Simulation summary

[optB88-vdW] TiSSe (space group P3m1, trigonal): electronic DOS in a window of about ±0.2 eV centered on the Fermi energy = 0.194 states/eV per atom, mean magnitude of the group velocity on the Fermi surface = 3.136 10⁵ m/s, Hill shear modulus = 26.32 GPa, Hill Young's modulus E_H = 64.67 GPa, C11 = 125.9 GPa, C12 = 28.78 GPa
[rVV10] Fe2Co3PtNi2 intermetallic (space group Pmmm, orthorhombic): electronic DOS in a window of about ±0.2 eV centered on the Fermi energy = 0.777 states/eV per atom, spin polarization around the Fermi energy = -44.68 %, largest atomic spin magnetic moment = 2.683 μB
[HSE06@PBE] γ-P3N5: calculated energy gap = 4.2 eV [expt.: P3N5 (amorphous): optical gap 5.1 eV (film, approximate value)]
[DFT (PBE)] RhPtGa2 intermetallic (space group P4/mmm, tetragonal) (remark: doubtful: it includes the strain energy of another functional's geometry): formation energy from the elements = -0.6 eV/atom
[DFT (PBE)] GaAl2B2N5 (space group R3m, rhombohedral), ε_[0001] = -3.6%, uniaxial: energy relative to the unstrained structure = 21.35 meV per atom, stress along the uniaxial loading direction (positive for tension) = -20.80 GPa
[DFT-LDA] NbW2MoS8 (niobium tungsten molybdenum sulfide) (space group P-6m2, hexagonal): atomic volume = 17 Å³/atom
[r2SCAN meta-GGA] ordered Hf0.5Zr0.5S2 (space group Pmmn, orthorhombic): atomic volume = 21 Å³/atom
[r2SCAN meta-GGA] MnPt2Co intermetallic (space group P3m1, trigonal) (remark: not the ground state): electronic DOS in a window of about ±0.2 eV centered on the Fermi energy = 0.432 states/eV per atom, mean magnitude of the group velocity on the Fermi surface = 6.216 10⁵ m/s, spin polarization around the Fermi energy = -4.80 %, largest atomic spin magnetic moment = 3.608 μB
[PET-OMat-S (machine-learned potential)] Li2MnFeO4 (lithium manganese iron oxide) (space group I-4m2, tetragonal): atomic volume = 9 Å³/atom
[DFT (PBE)] zincblende InN, under uniaxial strain of +2% in the [111] direction, other dimensions fixed (remark: without LO-TO splitting): highest phonon wavenumber at q = 0 (without LO–TO splitting) = 425 cm^-1 [expt.: InN (F-43m): highest zone-centre phonon 457 cm⁻¹ (film, Raman scattering)]
[DFT-LDA] Mn2Pt3Ni3 (space group P4mm): electronic DOS in a window of about ±0.2 eV centered on the Fermi energy = 1.142 states/eV per atom, spin polarization around the Fermi energy = 24.22 %, largest atomic spin magnetic moment = 3.305 μB
[r2SCAN meta-GGA] K2MnS2 (potassium manganese sulfide) (space group Ibam, orthorhombic), at the lattice parameters of Rb2MnS2: mean NN distance = 2.825 angstrom, average distance from the K site to its 10 nearest neighbors = 3.564 angstrom